DFT results

At the EAM (force field) level, cubic Fe1 Ni1 in Pm-3m, #221 (at 7.5 GPa) (remark: without LO-TO splitting) shows a top zone-centre optical mode of 293 cm⁻¹.

According to PBE, tetragonal Mg1 Se2 Zn1 in P-4m2, #115 (ε_biax = +0.5% in the (100) plane) (remark: without LO-TO splitting) has a top zone-centre optical mode of 292 cm⁻¹.

At the PBEsol level, hexagonal close-packed palladium (ε_biax = -1% in the (10-10) plane) (remark: without LO-TO splitting) shows a top zone-centre optical mode of 231 cm⁻¹.

According to PBEsol, rhombohedral Al1 In1 O3 in R32, #155 (remark: without LO-TO splitting) has a top zone-centre optical mode of 668 cm⁻¹.

At the PBEsol level, Sr2H2ClBr in P4mm (at 8 GPa) (remark: without LO-TO splitting) shows a top zone-centre optical mode of 1054 cm⁻¹.

According to MACE-MPA-0 (machine-learned potential), orthorhombic Hf1 Nb1 O8 Ti2 in Cmm2, #35 (remark: without LO-TO splitting) has a top zone-centre optical mode of 684 cm⁻¹.

At the Tersoff (force field) level, monoclinic Ge1 Si11 in C2, #5 (remark: without LO-TO splitting) shows a top zone-centre optical mode of 533 cm⁻¹.

According to PET-MAD-S 1.6 (machine-learned potential), monoclinic Nb1 Si8 Ta1 Ti2 in Cm, #8 (remark: without LO-TO splitting) has a top zone-centre optical mode of 457 cm⁻¹.

Experiment gives unstrained PbSe (NaCl type, Fm-3m) a zone-centre TO phonon of 44 cm⁻¹ (77 K). At the PW91 level, clausthalite (lead selenide) (+1.6% biaxial strain in (001), no Poisson relaxation) (remark: without LO-TO splitting) shows a top zone-centre optical mode of 38 cm⁻¹.

Experimentally, SiC (3C (zinc blende), F-43m) has a highest zone-centre phonon of 797.5 cm⁻¹ (292 K, FTIR reflectance). At the PBE level, hexagonal SiC (silicon carbide) in P63/mmc, #194 (remark: without LO-TO splitting) shows a top zone-centre optical mode of 758 cm⁻¹.

According to PET-OMat-S (machine-learned potential), CdMn2SnO6 in P-3m1 (remark: without LO-TO splitting) has a top zone-centre optical mode of 729 cm⁻¹.

According to PBE, wurtzite magnesium telluride (from an initial WZ structure) (remark: without LO-TO splitting) has a top zone-centre optical mode of 255 cm⁻¹.

At the PET-OMAD-S (machine-learned potential) level, TiW in Pm-3m (+0.5% biaxial strain in the (001) plane) (remark: without LO-TO splitting) shows a top zone-centre optical mode of 263 cm⁻¹.

At the SevenNet-0 (machine-learned potential) level, rhombohedral Co1 Ni1 Pt4 Ru2 in R-3m, #166 (remark: without LO-TO splitting) shows a top zone-centre optical mode of 181 cm⁻¹.

According to PBE, rhombohedral As1 Br1 Mg2 in R3m, #160 (at 2 GPa) (remark: without LO-TO splitting) has a top zone-centre optical mode of 342 cm⁻¹.

According to EAM (force field), tetragonal Co1 Cu1 Ni1 in I4mm, #107 (remark: without LO-TO splitting) has a top zone-centre optical mode of 270 cm⁻¹.

According to MACE-MPA-0 (machine-learned potential), cubic Br12 Ca1 Cs4 Pb3 in Im-3m, #229 (remark: without LO-TO splitting) has a top zone-centre optical mode of 181 cm⁻¹.

Experimentally, WSi2 (I4/mmm) has a highest zone-centre phonon of 450 cm⁻¹ (film, Raman scattering). According to PBE, tetragonal tungsten disilicide in I4/mmm, #139 (-2.4% biaxial strain in (001), no Poisson relaxation) (remark: without LO-TO splitting) has a top zone-centre optical mode of 444 cm⁻¹.

As measured, GaP (zinc blende, F-43m) at ambient pressure has a highest zone-centre phonon of 367.3 cm⁻¹ (300 K, Raman scattering). At the rVV10 level, tetragonal GaP (gallium phosphide) in I4mm, #107 (at 1.5 GPa) (remark: without LO-TO splitting) shows a top zone-centre optical mode of 305 cm⁻¹.

According to r2SCAN, hexagonal Si1 Ta1 in P63/mmc, #194 (remark: without LO-TO splitting) has a top zone-centre optical mode of 465 cm⁻¹.

According to PBE+D3, rhombohedral Al2 P1 Sb1 in R3m, #160 (at 2 GPa) (remark: without LO-TO splitting) has a top zone-centre optical mode of 427 cm⁻¹.

According to PBEsol, trigonal Al1 N3 Sc2 in P-3m1, #164 (ε = +3% along [1-100], all other strain components zero) (remark: without LO-TO splitting) has a top zone-centre optical mode of 676 cm⁻¹.

At the MACE-MPA-0 (machine-learned potential) level, trigonal Mo3 N4 Ti1 in P-3m1, #164 (remark: without LO-TO splitting) shows a top zone-centre optical mode of 589 cm⁻¹.

At the PET-OMat-S (machine-learned potential) level, a sheet of MoSe2 (+2.4% uniaxial strain in its plane, at right angles to a shortest lattice vector) (remark: without LO-TO splitting) shows a top zone-centre optical mode of 343 cm⁻¹.

At the PBE level, Rb2PtF6 in P-3m1 (+0.75% shear strain between [11-20] and [1-100]) (remark: without LO-TO splitting) shows a top zone-centre optical mode of 550 cm⁻¹.

At the PBEsol level, tetragonal LiInO2 (lithium indium oxide) in I41/amd, #141 (remark: without LO-TO splitting) shows a top zone-centre optical mode of 545 cm⁻¹.

According to PBEsol, Cs2NaBiF6 in Fm-3m (on the lattice of Cs2CuBiF6) (remark: without LO-TO splitting) has a top zone-centre optical mode of 476 cm⁻¹.

According to PET-MAD-S 1.6 (machine-learned potential), rhombohedral C7 Nb3 Ta4 in R-3m, #166 (remark: without LO-TO splitting) has a top zone-centre optical mode of 608 cm⁻¹.

According to PBEsol+D3, a 2D sheet of BN (boron nitride) (remark: without LO-TO splitting) has a top zone-centre optical mode of 1366 cm⁻¹.

According to PBE, MgZnO2 in P3m1 (+3.6% uniaxial strain along [0001], other dimensions held) (remark: without LO-TO splitting) has a top zone-centre optical mode of 494 cm⁻¹.

At the PBEsol level, orthorhombic Si5 Sn3 in Pmm2, #25 (remark: without LO-TO splitting) shows a top zone-centre optical mode of 431 cm⁻¹.

At the PET-OMat-S (machine-learned potential) level, rhombohedral Ag1 Au4 Pd1 Sn2 in R3m, #160 (remark: without LO-TO splitting) shows a top zone-centre optical mode of 127 cm⁻¹.